PET-OMAD-S+D3(BJ) (machine-learned potential) run on TaVO5 (P21/m), +1.2% biaxial strain in the (001) plane finished: volume per atom = 11.5 Å³ per atom; vs measured: unstrained TaVO5 (Pnma): volume = 16.19 Å³/atom (diffraction)